Simulation summary

O5Sc2Se (space group #39) was studied in HSE06+D3(BJ), where its theoretical VBM–CBM gap equals 4.93 eV. CHf3N2Zr (space group #160) (+4.5% uniaxial strain parallel to [11-20]) was studied in DFT (LDA), where its theoretical VBM–CBM gap equals 0.00 eV. In the lab, unstrained InNi3 (P63/mmc) shows a band gap of 0 eV (a metal, no gap). Within DFT-HSE06, D019 InNi3 (-0.8% uniaxial strain parallel to [0001]) is found to have a theoretical VBM–CBM gap of 0.00 eV. GeH3Cl (space group Cmc21) (+2% biaxial strain in the (001) plane) was studied in HLE17, where its theoretical VBM–CBM gap equals 5.99 eV. Within HSE12, BeHg2Te4Zn (space group #115) is found to have a theoretical VBM–CBM gap of 1.51 eV. Within rev-vdW-DF2, Br6CaSr2 (space group #12) (+1.5% [001] uniaxial strain, lateral dimensions fixed) is found to have a theoretical VBM–CBM gap of 4.10 eV. When SSeSn (alloy, P-3m1) is measured, the band gap is 1.59 eV (nanostructure, diffuse reflectance). SSeSn (space group #10) was studied in DFT-HSE06, where its theoretical VBM–CBM gap equals 0.00 eV. Cl3OP (space group #31) (under 4.5 GPa) was studied in evGW@r2SCAN, where its theoretical VBM–CBM gap equals 8.71 eV.